According to r2SCAN, orthorhombic ordered Mg₀.₅Zn₀.₅S (Pna2₁, No. 33) has a high-frequency relative permittivity of 4.49.
At the r2SCAN level, the (131) surface of W3B2 (Cmmm) shows a work function φ of 4.43 eV.
At the r2SCAN+rVV10 level, Mg2HgCdS4 (I-42m) shows a ΔHf of -1.06 eV per atom.
At the r2SCAN level, cubic CuAgZn₂ (331) (Fm3̄m, No. 225) shows a γ_surf of 1.20 J/m2.
At the Boltzmann equation in r2SCAN+rVV10 level, orthorhombic TiGeTe₄ (Cmc2₁, No. 36) (remark: relaxed again to a volume 11% larger than its try's) shows a Wigner coherence term as a fraction of the total lattice thermal conductivity at 300 K (r2SCAN, Boltzmann transport) of 1.86 %, a lattice thermal conductivity anisotropy ratio κ_max/κ_min at 300 K (BTE, r2SCAN) of 7.32, a 300 K lattice thermal conductivity (LTC) in the lowest-κ direction from r2SCAN Boltzmann transport calculations of 0.86 W/(m·K), a mean phonon Γ/ω at 300 K (r2SCAN BTE) of 1.42 % and an average κL at 300 K (BTE, r2SCAN) of 3.11 W/(m·K).
According to Boltzmann equation in r2SCAN, tetragonal MgBeTe₂ (I4̄2d, No. 122) has a lattice thermal conductivity anisotropy ratio κ_max/κ_min at 300 K (BTE, r2SCAN) of 1.14, a 300 K lattice thermal conductivity (LTC) in the lowest-κ direction from r2SCAN Boltzmann transport calculations of 14.62 W/(m·K), a mean phonon Γ/ω (r2SCAN, 300 K) of 0.5 % and an average κL at 300 K (BTE, r2SCAN) of 16.03 W/(m·K).
At the Boltzmann equation in r2SCAN, with Hg's mass set to 24 level, monoclinic HgCd₂O₃ (C2/m, No. 12) (temperature: 300, mass of: Hg, mass: 24.0) shows a directionally averaged κL at 300 K from the r2SCAN phonon BTE with one element's mass altered of 6.90 W/(m·K), a largest principal value of the r2SCAN BTE lattice thermal conductivity tensor at 300 K with the mass of one element artificially altered of 9.32 W/(m·K), a κ_lat along the lowest-conductivity axis (T = 300 K, BTE, r²SCAN, mass of one atomic species changed) of 5.20 W/(m·K), a κ_lat anisotropy ratio (max/min) at 300 K from the r2SCAN phonon BTE with mass substitution on a single element of 1.79, a mean phonon thermal conductivity of the isotopically pure crystal at 300 K from the Boltzmann transport equation in r2SCAN, with the mass of one element altered of 6.96 W/(m·K) and an average frequency-normalised phonon broadening at 300 K from Boltzmann transport in r2SCAN with a modified mass for one element of 3.87 %.
According to r2SCAN+U, triclinic Cu₃(PO₄)₂ (P1̄, No. 2) has a bulk modulus B0 of 93 GPa.
According to Boltzmann equation in r2SCAN+U, triclinic Cu₃ZnV₄O₁₄ (P1, No. 1) has a proportion of κ_lat due to intermode phonon tunnelling at 300 K (Boltzmann transport, r²SCAN+U) of 42.50 % and a mean relative phonon linewidth at 300 K (BTE, r2SCAN+U) of 5.67 %.
At the r2SCAN+rVV10 level, Al8BC5 (Cm) shows a net magnetization of 0.00 Bohr magnetons per atom.
At the Boltzmann equation in r2SCAN level, tetragonal ordered Mg₀.₂Zn₀.₈Te (I4̄, No. 82) (temperature: 300) shows an average κL at 300 K (BTE, r2SCAN) of 13.82 W/(m·K), a 300 K lattice thermal conductivity (LTC) in the lowest-κ direction from r2SCAN Boltzmann transport calculations of 13.41 W/(m·K), a lattice thermal conductivity anisotropy ratio κ_max/κ_min at 300 K (BTE, r2SCAN) of 1.05, a mean phonon Γ/ω at 300 K (r2SCAN BTE) of 1.01 % and a Wigner coherence term as a fraction of the total lattice thermal conductivity at 300 K (r2SCAN, Boltzmann transport) of 0.86 %.
According to rev-vdW-DF2, CO₂ phase III has a ΔHf of -1.36 eV per atom.
At the r2SCAN level, β-Mg₃As₂ (P3̄m1, No. 164) shows a ΔHf of -0.77 eV per atom. As measured, Mg3As2 (cubic, Ia-3) has a formation enthalpy of -421 kJ/mol, or -0.873 eV/atom.
According to r2SCAN, orthorhombic TaPt₃ (Pmmn, No. 59) has a r2SCAN superconducting coherence length in the clean limit of 809 nm, a r2SCAN London penetration depth λL in the clean limit of 63 nm, a λ⟨ω²⟩ of 87.6 meV² and an ω_log (r2SCAN) of 12.6 meV.
According to r2SCAN, NdZnGa3 (I4mm) has a ΔHf of -0.54 eV per atom.
According to r2SCAN, tetragonal Sm₂Cu₂Cd (P4/mbm, No. 127) has a mass per unit volume of 8.20 g/cm^3, an energy relative to competing phases of -4 meV per atom and an electronic DOS g(EF) of 0.86 per eV per atom.
At the r2SCAN, intrinsic part, bands filled at 300 K level, cubic ScHfRh₂ (Fm3̄m, No. 225) shows a r2SCAN spin Hall conductivity with spin polarization parallel to the spin current of 0 ħ/e S/cm and a spin Hall conductivity (r2SCAN) of 210 ħ/e S/cm.
According to HSE06, on the structure from r2SCAN, tetragonal RbAg₂PO₄ (I4̄2m, No. 121) has a high-frequency dielectric constant (HSE06) of 3.15.
According to full matrix elements in PBEsol, on HSE06's bands, monoclinic K₂CaP₂O₆ (C2/m, No. 12) has a μn computed using full matrix elements of 19 cm²/(V s).
According to r2SCAN+rVV10, hexagonal LiNbO₂ (P6₃/mmc, No. 194) has a bulk modulus B0 of 171 GPa.
At the r2SCAN+DMFT at 600 K with no U on the anions level, CaRu2O6 (P-31m) (remark: as a metal, which may be false) shows a ratio of DMFT to DFT optical spectral weight up to 0.5 eV of 113 %, a daylight transmittance at a film thickness of 10 nm from dynamical mean-field theory of 75.1 %, an α_sol (flat metal surface, DMFT) of 66 %, a DMFT absorption coefficient at 633 nm of 8.1 per μm, a 633 nm optical reflectivity within DMFT of 12 % and a PM-phase bandgap Eg in the DMFT calculation of optical spectra of 0.0 eV.
According to r2SCAN, monoclinic TiO₂ (P2₁/m, No. 11) has a cell volume per atom of 9.8 Å^3/atom. In experiments on TiO2 (P42/mnm), the volume is 10.40 Å³/atom (diffraction).
According to r2SCAN, monoclinic Pt₆Si₅ (P2₁/m, No. 11) has a mass per unit volume of 12.94 g/cm^3, an energy relative to competing phases of -2 meV per atom, a cohesion energy of 5.93 eV per atom and an electronic DOS g(EF) of 0.12 per eV per atom. Experimentally, Pt6Si5 (P21/m) has a density of 13.373 g/cm³ (X-ray).
According to r2SCAN, hexagonal Sc₂Cu₃Si (P6₃/mmc, No. 194) has a r2SCAN resistivity of a square wire of width 8 nm at 300 K, including any spin-orbit correction of 45.9 μΩ cm, a Drude relaxation time at 300 K (r2SCAN, with any spin-orbit correction) of 15.4 fs, a resistivity due to phonon scattering at 77 K, calculated with Ziman's formula of 4.38 μΩ cm, a plasma frequency (r2SCAN, with any SOC correction) of 2.99 eV, a (1/ρ)(dρ/dT) of the phonon-limited resistivity at 300 K in r2SCAN with any SOC correction of 0.376 % per K and a resistivity anisotropy ρ_max/ρ_min (r2SCAN, with any spin-orbit correction) of 1.25.